First-principles data

compound; symmetry; case; functional; remark; result; experimental value
ordered ReO3-type FeZrF6; -; point defect Bi_Zr, 1 out of 4; r2SCAN; doubtful: the cells may differ in a second way, such as a distortion that only some of them made, so their differences needn't come from the stated change; volumetric strain based on volume per atom -7.099 %; -
Ta1 Te2; No. 187; ultrathin sheet, N = 2 layers; LDA; -; computed bandgap 0.00 eV; bulk Ta1 Te2 (C2/m): band gap 0 eV (metallic, no gap)